TiS3 (space group P21/m, No. 11) was studied in r2SCAN+rVV10, harmonic (remark: without LO-TO splitting), where its top zone-centre optical mode equals 569 cm^-1. Measurements on it find a highest zone-centre phonon of 556 cm⁻¹ (monoclinic, 300 K, Raman spectroscopy).
Within r2SCAN+U, Mn5Si3O12 garnet is found to have an average volume per atom of 10.4 Å³ per atom. In the lab, it shows a volume of 10.40 Å³/atom (diffraction).
Mo was studied in vdW-DF-cx, where its cell parameter a equals 3.135 Å. As measured, Mo (Im-3m) has a = 3.15 Å.
Within r2SCAN-L, rock-salt CaS (space group Fm-3m) is found to have a formation energy of -2.39 eV per atom. When CaS (Fm-3m) is measured, the formation enthalpy is -114.3 kcal/mol, or -2.478 eV/atom (298 K).
Within B3LYP, covellite CuS (remark: without LO-TO splitting) is found to have a top zone-centre optical mode of 475 cm^-1. In the lab, CuS (P63/mmc) shows a highest zone-centre phonon of 475 cm⁻¹ (film, Raman spectroscopy).
Within BLYP, monoclinic B2S3 (space group P21/c, No. 14) (remark: it relaxed far from the starting structure) is found to have an average volume per atom of 54.4 Å³ per atom. Measurements on B2S3 (P21/c) find a volume of 20.04 Å³/atom (diffraction).
c-Hf3N4 was studied in OFR2, where its cell parameter a equals 6.670 Å. Experiment gives Hf3N4 (I-43d) a = 6.701 Å (Th3P4 type).
wolframite-type NiWO4 was studied in LDA (remark: of the electrons alone, at long wavelengths), where its real part of the refractive index equals 3.76 and its double refraction equals 0.650.
BaGa4Se7 (space group Pc, No. 7) (geometry from r2SCAN plus rVV10 nonlocal correlation) was studied in mTASK, where its computed direct gap E_g^dir equals 2.98 eV. Experiment gives it a band gap of 2.73 eV.
black orthorhombic CsPbI3 was studied in vdW-DF3-opt2 (remark: it relaxed far from the starting structure), where its average volume per atom equals 46.1 Å³ per atom. When it is measured, the volume is 44.51 Å³/atom (295 K, diffraction).
Ti3AlC2 (space group P63/mmc) was studied in vdW-DF-cx, where its B_0 equals 166 GPa. Experiment gives it a bulk modulus of 165 GPa (sound velocities).
NaBO2 (space group R-3c, No. 167) was studied in HSE06, where its formation energy equals -2.34 eV per atom. In the lab, NaBO2 (R-3c) shows a formation enthalpy of -977 kJ/mol, or -2.531 eV/atom (298 K).
Within PBE, CaNb2O6 (space group Pbcn, No. 60) is found to have a cell parameter a of 15.088 Å and a b of 5.920 Å. Experiment gives it a = 14.986, b = 5.748, c = 5.225 Å (powder, X-ray diffraction, on the paper's own axes).
Within optB86b-vdW, hexagonal La2O3 is found to have an average volume per atom of 16.2 Å³ per atom. Experimentally, La2O3 (Ia-3) has a volume of 18.62 Å³/atom (diffraction).
Na2ZnGe2S6 (space group Cc) was studied in PBE+D3, where its computed E_g equals 2.24 eV. In experiments on it, the band gap is 3.25 eV.
Within DD-RSH-CAM with spin-orbit coupling, Li2In2SiS6 (space group Cc, No. 9) (at the r2SCAN geometry) is found to have a computed E_g of 4.03 eV. Experimentally, it has a band gap of 3.61 eV.
Within vdW-DF-cx, galena (PbS) is found to have a longitudinal wave velocity v_l of 3.68 km s⁻¹, a transverse speed of sound of 2.06 km s⁻¹ and a Debye temperature of 221 K. In experiments on it, the longitudinal speed of sound is 3460 m/s, or 3.46 km/s (NaCl type), the transverse speed of sound is 2.049 km/s (295 K, Voigt-Reuss-Hill average of measured elastic constants) and the Debye temperature is 229 K (from elastic constants).
Within r2SCAN0, Bi2Ge3O9 (space group P63/m, No. 176) is found to have a B_0 of 49 GPa.
Within r2SCAN+D4, CsCl-type TlI (space group Pm-3m, No. 221) is found to have an average volume per atom of 38.3 Å³ per atom. When TlI (Pm-3m) is measured, the volume is 36.99 Å³/atom (diffraction).
antifluorite K2Se was studied in SCAN, where its cell parameter a equals 7.646 Å. Measurements on K2Se (Fm-3m) find a = 7.692 Å (antifluorite).
Within rVV10, NaB3O5 (space group P21/c, No. 14) is found to have a computed direct gap E_g^dir of 4.97 eV.
Within PBE, CuAl2-type Mn2B is found to have a formation energy of -0.40 eV per atom. Experimentally, it has a formation enthalpy of -91.6 kJ/mol (tetragonal, 298 K).
Within BEEF-vdW, Os (space group P63/mmc) is found to have a B_0 of 386 GPa. Measurements on it find a bulk modulus of 411 GPa (hcp).
theta-Fe4Al13 was studied in vdW-DF-cx, where its longitudinal wave velocity v_l equals 7.66 km s⁻¹, its transverse speed of sound equals 4.46 km s⁻¹ and its Debye temperature equals 608 K.
zinc blende CdS was studied in vdW-DF-cx, where its average volume per atom equals 24.9 Å³ per atom. Experimentally, CdS (F-43m) has a volume of 24.81 Å³/atom (diffraction).
cubic perovskite TlMnCl3 (space group Pm-3m, No. 221) was studied in PBE+D3 (remark: D3 may have made this false), where its computed E_g equals 2.54 eV.
Within revPBE+D3, chalcopyrite AgGaS2 is found to have a formation energy of -0.51 eV per atom. In the lab, it shows a formation enthalpy of -302.8 kJ/mol (298 K, EMF).
tetragonal BaWO4 was studied in HSE06 (remark: of the electrons alone, at long wavelengths), where its real part of the refractive index equals 1.77 and its double refraction equals 0.00303. Experimentally, it has a refractive index of 1.84 (tetragonal, at 1064 nm).
Ni2MnGa (space group Fm-3m) was studied in PBE+D3, where its Ni spin magnetic moment m_s equals 0.38 μB and its Mn spin magnetic moment m_s equals 3.25 μB. In experiments on Ni2MnGa (Fm-3m), the ordered moment is 0.24 μB (L2_1, for Ni, extrapolated to 0 K, polarised neutron scattering) and the ordered moment is 3.84 μB (L2_1 austenite, for Mn, neutron diffraction).
1T-ZrSe2 (space group P-3m1) was studied in r2SCANh (remark: without LO-TO splitting), where its top zone-centre optical mode equals 254 cm^-1.
Within vdW-DF2, zinc blende HgSe is found to have a Γ-point TO mode frequency of 96.3 cm^-1. Experimentally, it has a zone-centre TO phonon of 130 cm⁻¹.
Na3Li(SO4)2·6H2O (space group R3c, No. 161) was studied in r2SCAN, where its cell parameter a equals 8.370 Å and its lattice constant c equals 30.038 Å. Experimentally, it has a = 8.44, c = 30.19 Å.